Calculated properties

AM05 gives SiGe (P3m1, #156) (at p = 3 GPa) a mean atomic volume of 21 Å3/atom.
rigid-ion Morse (force field) gives ZnMgO2 (R3m, #160) (uniaxially strained by +2.4% along [11-20]) a mean atomic volume of 12 Å3/atom.
PET-OMAD-S (machine-learned potential) predicts that Ta2O5 (Cmmm, #65) (uniaxially strained by +2% along [010]) has a mean atomic volume of 14 Å3/atom. When unstrained Ta2O5 (Pmmm) is measured, the volume is 12.73 Å³/atom (diffraction).
PET-OMat-S (machine-learned potential) predicts that Sn2GeSi5 (Cmm2, #35) has a mean atomic volume of 24 Å3/atom.
MACE-MPA-0 (machine-learned potential) predicts that MgPb2Se2Te (Immm, #71) has a mean atomic volume of 29 Å3/atom.
PBE gives AlCo (R-3m, #166) (R-3m-ordered) a mean atomic volume of 12 Å3/atom.
LDA gives antiperovskite PbSc3B (at p = 6 GPa) a mean atomic volume of 18 Å3/atom. In the lab, PbSc3B (Pm-3m) at ambient pressure shows a volume of 19.75 Å³/atom (diffraction).
LDA predicts that rock-salt BiY has a mean atomic volume of 29 Å3/atom.
CHGNet 0.3.0 (machine-learned potential) gives CoPdTi2Si4 (Pm, #6) (at p = 3 GPa) a mean atomic volume of 14 Å3/atom.
PBEsol gives La4Mn3FeSi4 (Pmm2) (+1.5% biaxial strain in the (001) plane) a mean atomic volume of 20 Å3/atom.
PBEsol predicts that Hf4CN2 (I-4m2) (-2.4% biaxial strain in the (100) plane) has a mean atomic volume of 13 Å3/atom.
MACE-MPA-0 (machine-learned potential) predicts that SnCdO3 (R32, #155) ((11-20)-plane biaxial strain: +1%) has a mean atomic volume of 14 Å3/atom.
PET-OMat-S (machine-learned potential) gives ZrGeSi2O8 (C2/m, #12) (at p = 2 GPa) a mean atomic volume of 10 Å3/atom.
SevenNet-0 (machine-learned potential) gives Ti2Pd2GeSi (Pmn21) a mean atomic volume of 15 Å3/atom.
PET-MAD-S 1.6 (machine-learned potential) gives AuAlAsI (R3m) (-0.8% biaxial strain in the (0001) plane) a mean atomic volume of 27 Å3/atom.
SevenNet-0 (machine-learned potential) predicts that Zn3Sn2O5 (R3m, #160) has a mean atomic volume of 15 Å3/atom.
PBEsol+SOC gives Cu a mean atomic volume of 11 Å3/atom. In experiments on it, the volume is 11.81 Å³/atom (diffraction).
r²SCAN+rVV10 predicts that fcc Ti has a mean atomic volume of 17 Å3/atom. Measurements on Ti (P63/mmc) find a volume of 17.64 Å³/atom (diffraction).
PBE gives FeMgSrH6 (F-43m, #216) a mean atomic volume of 9 Å3/atom.
PBEsol gives Y2GeSiO7 (Cm, #8) ((001)-plane biaxial strain: +1%) a mean atomic volume of 14 Å3/atom.
PBEsol gives Cu7AgO4 (R-3m, #166) a mean atomic volume of 13 Å3/atom.
rigid-ion Morse (force field) gives Sc2Li2SiGe3O12 (P1, #1) a mean atomic volume of 12 Å3/atom.
PBE predicts that cubic In2Ge2O7 (uniaxially strained by +2.4% along [111]) has a mean atomic volume of 11 Å3/atom. As measured, unstrained In2Ge2O7 (C2/m) has a volume of 12.73 Å³/atom (300 K, diffraction).
optB88-vdW gives hexagonal perovskite MgCsCl3 ((0001)-plane biaxial strain: -1.5%) a mean atomic volume of 27 Å3/atom.
PBEsol gives CdHgTe2 (P-4m2) (at 2 GPa) a mean atomic volume of 33 Å3/atom.
PBEsol predicts that Mn2AuZn (P4/mmm) has a mean atomic volume of 15 Å3/atom.
PBE gives Ge2STe (R3m, #160) ((10-10)-plane biaxial strain: +0.5%) a mean atomic volume of 25 Å3/atom.
SevenNet-0 (machine-learned potential) predicts that TiMg2SiO6 (R3, #146) has a mean atomic volume of 10 Å3/atom.
PBE gives NiAs-type NiSb a mean atomic volume of 18 Å3/atom. As measured, NiSb (P63/mmc) has a volume of 17.28 Å³/atom (diffraction).
PET-OMat-S (machine-learned potential) gives Ni2PtCo9 (P4/mmm, #123) ((001)-plane biaxial strain: +4.5%) a mean atomic volume of 12 Å3/atom.
PBE gives Ga9Ni3La2 (Cmcm, #63) a mean atomic volume of 17 Å3/atom.
BLYP predicts that Zn2Hg3CdO6 (P3m1, #156) has a mean atomic volume of 17 Å3/atom.